How well do first-principles methods describe YbMgAu (Pnma)?

Volume
- calculated, r²SCAN: 22.72 Å³/atom
- experiment: 23.21 Å³/atom (diffraction)